Calculated properties

trigonal Mg2ZnO3 in P-3m1, No. 164, +3% biaxial strain in the (0001) plane, other dimensions held
functional: GW (G0W0@PBEsol)
computed band gap: 4.68 eV

tetragonal Fe2Co3Au3 in P-4m2, No. 115
functional: PBE
computed band gap: 0.00 eV

monoclinic MgGeO2 in C2/m, No. 12, at 10 GPa
functional: HSE06@PBE
computed band gap: 3.37 eV

In3GaSe3S, sheet, -1.2% biaxial strain in its plane
functional: HSE06@PBE
computed band gap: 2.77 eV

rutile HfO2 in P42/mnm, +2.4% biaxial strain in the (001) plane
functional: HSE06@PBE
computed band gap: 5.59 eV
observed: unstrained HfO2 (phase not stated): band gap = 5.8 eV (approximate value)

trigonal TaMo3S5Se3 in P3m1, No. 156, +2% biaxial strain in the (0001) plane
functional: HSE06
computed band gap: 0.00 eV

monoclinic In2Al2As3Sb in Pm, No. 6
functional: PBEsol+D3(BJ)
computed band gap: 0.48 eV

tetragonal LaAgOS in I-4m2, No. 119
functional: HSE03
computed band gap: 1.14 eV

cubic Y4Sb2Se3 in P-43m, No. 215
functional: PBEsol
computed band gap: 0.00 eV

In5Cl9 in R-3c, -1.2% biaxial strain in the (0001) plane
functional: HSE06
remark: doubtful: the k-points may have missed a band edge, or a crossing of bands
computed band gap: 3.69 eV

Bi2Te2S in R3m
functional: PBE+D3(BJ)
computed band gap: 0.60 eV
observed: Bi2Te2S (R-3m): band gap = 0.22 eV (polycrystal, from the Seebeck coefficient against temperature)

tetragonal SrPbO3 in I4/mcm, No. 140
functional: LDA
computed band gap: 0.26 eV
observed: SrPbO3 (Pnma): band gap = 1.76 eV (optical)